Calculated properties

PBE+D3(BJ) run on Mg₂Zn₂Se₃Te [P3m1, no. 156] finished: theoretical band gap = 0.70 eV
DFT-PBEsol run on CaAg₂GeO₄ [I4̄2m, no. 121] finished: elastic constant C33 = 101.7 GPa, elastic constant C44 = 3.98 GPa, Poisson's ratio (Hill average) = 0.456, longitudinal speed of sound in a polycrystal = 4.431 km/s, transverse speed of sound in a polycrystal = 1.261 km/s, elastic Debye temperature = 173.4 K
DFT-PBEsol run on SnGeSi8C10 [Pm] finished: volume = 11.0 Å³ per atom
B3PW91 run on zinc-blende CdS [F-43m], -0.5% biaxial strain in the (110) plane finished: theoretical smallest direct gap = 2.333 eV [experiment: unstrained CdS (sphalerite, F-43m): band gap = 2.42 eV (298 K)]
DFT-PBEsol run on face-centered cubic cobalt metal, (001)-plane biaxial strain: -2.4% finished: theoretical band gap = 0.00 eV [experiment: unstrained Co (A1, Fm-3m): band gap = 0 eV (metallic, no gap)]
DFT-r2SCAN run on HfCr₃N₄ [Pm3̄m, no. 221] (remark: not the ground state) finished: density of states within about 0.2 eV of the Fermi level = 0.195 states/eV per atom, spin polarisation near the Fermi level = 3.88 %, largest spin moment on one atom = 2.799 μB
DFT-PBEsol run on rock-salt thallous bromide [Fm3̄m, no. 225], +2.4% [001] uniaxial strain finished: volume = 35.9 Å³ per atom [experiment: unstrained TlBr (Pm-3m): volume = 31.52 Å³/atom (diffraction)]
DFT-PBE run on W3S5Se [Cm], +2% biaxial strain in the (001) plane finished: theoretical smallest direct gap = 0.792 eV
DFT-PBEsol run on CdZnCl₄ [I4̄, no. 82], (100)-plane biaxial strain: -1.5% finished: mean electron mass = 0.45 electron masses
DFT-PBEsol run on In₂AlGaO₆ [Cm, no. 8], (001)-plane biaxial strain: +1.5% (remark: doubtful) finished: hole mass (harmonic mean over directions) = 4.934 m_e
revPBE run on CoNiPCl [P3m1] finished: volume = 16.5 Å³ per atom
PBEsol+SOC run on MgS [P63mc] (remark: doubtful: it includes the strain energy of another functional's geometry) finished: energy of formation = -1.42 eV per atom [experiment: MgS (Fm-3m): formation enthalpy = -351.6 kJ/mol (298 K)]
SevenNet-0 (machine-learned potential) run on SnGeSi4N8 [Pm] finished: bulk modulus = 176 GPa
DFT-PBEsol run on Sn4PbGe3 [Pm] finished: volume = 30.8 Å³ per atom
DFT-HSE06 run on InAl2N3 [Immm] finished: theoretical band gap = 3.81 eV
PET-OMat-S (machine-learned potential) run on Al3RhN [Pm-3m], on the lattice of Fe3RhN finished: bulk modulus = 243 GPa
DFT-PBE run on MgZn [P6̄m2, no. 187], (0001)-plane biaxial strain: +0.75% finished: density of states within about 0.2 eV of the Fermi level = 0.295 states/eV per atom, mean Fermi velocity = 11.09 10⁵ m/s
rSCAN run on NaLaVO₄ [I4mm, no. 107], FM (remark: doubtful) finished: density of states within about 0.4 eV of the Fermi level = 0.358 states/eV per atom, spin polarisation near the Fermi level = 96.83 %
GW (G0W0@PBE) run on Y₂ScInN₄ [P2/m, no. 10], (001)-plane biaxial strain: -2.4% finished: theoretical smallest direct gap = 1.294 eV
DFT (LDA) run on Rb₂PdTe₂ [Immm, no. 71], (001)-plane biaxial strain: +1.5% finished: energy relative to the unstrained cell = 2.821 meV/atom, mean in-plane stress, positive in tension = 0.995 GPa
PBE+D3(BJ) run on Sn₂Ge₅Si [Pm, no. 6], uniaxially strained by +4.5% along [100], zero transverse strain finished: theoretical band gap = 0.00 eV
DFT-PBEsol run on Mo₅Cr₂ [Fmmm, no. 69], +2% (001) biaxial strain, out-of-plane dimension fixed finished: mean distance to the nearest neighbour = 2.614 Å, shortest distance from Cr to its first shell of neighbours = 2.572 Å, longest distance from Cr to its first shell of neighbours = 3.134 Å
rev-vdW-DF2 run on Zr₄S₃SeTe₄ [P3m1, no. 156] finished: energy of formation = -1.25 eV per atom
PW91 run on RbMnH₃ [Pm3̄m, no. 221] finished: largest spin moment on one atom = 4.087 μB
DFT-PBE run on BiMn2SbO6 [R3], no spin finished: lattice constant a = 5.469 Å, lattice constant c = 13.37 Å, density = 7.717 g/cm³, mean distance to the nearest neighbour = 2.007 Å
DFT-PBEsol run on BiSb₃Se₂Te₄, isolated sheet, uniaxially strained in-plane by +1.6%, normal to a shortest lattice vector finished: theoretical smallest direct gap = 0.869 eV
RPBE run on Al2Re [P-3m1] finished: density of states within about 0.2 eV of the Fermi level = 0.243 states/eV per atom, mean Fermi velocity = 7.947 10⁵ m/s, elastic constant C11 = 314.8 GPa, elastic constant C12 = 109.2 GPa, elastic constant C13 = 80.59 GPa, elastic constant C33 = 412.4 GPa
DFT-PBEsol run on vanadium(IV) selenide (VSe₂), isolated sheet (remark: doubtful) finished: largest spin moment on one atom = 0.569 μB
PET-OMAD-S (machine-learned potential) run on CdBe₃SSe₃ [R3m, no. 160] finished: lowest optical phonon at the zone centre (negative if imaginary) = 81.38 cm⁻¹
MACE-MPA-0 (machine-learned potential) run on ZrTi₃O₈ [Cmmm, no. 65] finished: volume = 11.3 Å³ per atom
DFT-PBE run on titanium monosilicide (TiSi) [Cmmm, no. 65], +3% (001) biaxial strain, out-of-plane dimension fixed finished: density of states within about 0.2 eV of the Fermi level = 0.620 states/eV per atom, energy relative to the unstrained cell = 20.52 meV/atom, mean in-plane stress, positive in tension = 7.365 GPa
DFT-PBE run on Sc₃In₂N₅ [C2/m, no. 12], -1.5% [001] uniaxial strain finished: theoretical band gap = 1.45 eV